First-principles data

rev-vdW-DF2 predicts that Zr₂NbAu [P4/mmm] has a density of electronic states g(E) within roughly 0.2 eV on either side of the Fermi level of 1.004 states/eV per atom and a mean Fermi velocity ⟨vF⟩ of 3.704 10⁵ m/s.
PBEsol predicts that Pd substituting for Co in V3Co [Pm-3n] (1 in 8) (remark: doubtful: the average over energy may be far from the value at the Fermi level itself, and can even change the other way) has a density of electronic states g(E) within roughly 0.4 eV on either side of the Fermi level of 1.087 states/eV per atom.
r²SCAN+SOC predicts that an YSc₂N₃(1 0 0) slab [Pmmn] (t_film = 4.9 Å) (remark: doubtful: it includes the strain energy of another functional's geometry) has a surface energy of 3.06 J m⁻².
HSE06 predicts that a TiRu₂Si(1 1 0) slab [Fm3̄m] (t_film = 6.3 Å) has a theoretical band-gap energy of 0.00 eV. When bulk TiRu2Si (Fm-3m) is measured, the band gap is 0.24 eV (polycrystal).
PBEsol predicts that the (001) surface of HfGe [Fm-3m] (10.7 Å film) has a density of electronic states g(E) within roughly 0.2 eV on either side of the Fermi level of 0.229 states/eV per atom.
PBEsol predicts that Ir-site Ni in TiIrCoAl [F4̄3m] (1 in every 8 substituted) has a density of electronic states g(E) within roughly 0.4 eV on either side of the Fermi level of 0.556 states/eV per atom, a spin polarisation of the electronic states near the Fermi level of 26.93 %, a total magnetization of the cell of 6.065 μ_B and a largest on-site spin moment of 0.916 μ_B.
mTASK gives the (11-20) surface of SrAuBi [P63mc] (7.2 Å film) a theoretical min. direct gap of 0.423 eV.
LDA predicts that Cs₂IrClBr₅ [I4mm] has a density of electronic states g(E) within roughly 0.2 eV on either side of the Fermi level of 0.944 states/eV per atom, a spin polarisation of the electronic states near the Fermi level of -47.11 % and a largest on-site spin moment of 0.493 μ_B.
PET-OMat-S (machine-learned potential) gives Ca2CdSbBi [Cmc21] a Hill shear modulus of 16.91 GPa, a Hill-averaged Young's modulus of 43.29 GPa, a νH of 0.280, a longitudinal wave velocity of the polycrystalline aggregate of 3.139 km/s, a shear sound speed (polycrystalline) of 1.736 km/s and a θD from elastic constants of 183.4 K.
HSE06 predicts that AuPd₂InSn₂ [P3̄m1] (remark: doubtful: it includes the strain energy of another functional's geometry) has a formation energy per atom of -0.36 eV/atom.
PBEsol gives FeCuTi₄Si₄ [Cm] a density of electronic states g(E) within roughly 0.4 eV on either side of the Fermi level of 0.677 states/eV per atom and a formation energy referenced to the C2/m phases of FeTi₂Si₂ and CuTi₂Si₂ of 23.44 meV atom⁻¹.
HSE06 gives Zr2Ta3Si4 [P21/c] a density of electronic states g(E) within roughly 0.4 eV on either side of the Fermi level of 0.288 states/eV per atom.
PBEsol+DMFT predicts that a DyNiSb₂(1 0 0) slab [P4/nmm] (t_film = 4.3 Å) has a maximum dynamically screened moment of a d shell in the paramagnetic state of 0.072 μ_B, a largest instantaneous d-electron local moment of 0.978 μ_B and a quasi-particle mass in units of the bare band mass of 1.145.
r²SCAN predicts that Sc-site Pt in wolframite-type scandium tantalate (1 in every 4 substituted) has a total magnetization of the cell of 1 μ_B and a largest on-site spin moment of 0.566 μ_B.
HSE06 predicts that a neutral La-on-In antisite defect in LaRhIn [P31m] (27-site supercell) has a density of electronic states g(E) within roughly 0.4 eV on either side of the Fermi level of 0.582 states/eV per atom.
MACE-MPA-0 (machine-learned potential) gives Ba2Ca2Sn2As3P [Cm] a formation energy per atom of -0.85 eV/atom.
r²SCAN predicts that Mg3Y3IrAgCu [P3] has a density of electronic states g(E) within roughly 0.4 eV on either side of the Fermi level of 0.723 states/eV per atom.
r²SCAN+D3(BJ) gives O-site Cl (3-fold site) in orthorhombic copper germanate (1 in every 24 substituted) (remark: not the ground state) a total magnetization of the cell of 7 μ_B and a largest on-site spin moment of 0.697 μ_B.
r²SCAN+rVV10 predicts that a neutral Cl-on-N antisite in VNCl4 [P-1] (36-atom cell, from the pure elements) has an energy of formation of -1.08 eV.
HSE06 gives Ho₂CN₂O₂ [P3̄m1] a theoretical band-gap energy of 5.09 eV.
HSEsol gives a neutral Al vacancy in Hf2AlSi2 [Immm] (30-atom cell) a density of electronic states g(E) within roughly 0.4 eV on either side of the Fermi level of 0.290 states/eV per atom.
PBEsol gives a Mg₄Pt₃(0001) slab [R3̄m] (t_film = 21.2 Å) a surface energy of 0.98 J m⁻².
r²SCAN gives Ge-site Al in Heusler FeCo₂Ge (1 in every 8 substituted) an energy of substitution of -1.04 eV.
optB86b-vdW predicts that a GaAl₂P₂Sb(0 1 0) slab [Cm] (t_film = 8.0 Å) (remark: doubtful: it includes the strain energy of another functional's geometry) has a surface energy of 0.84 J m⁻².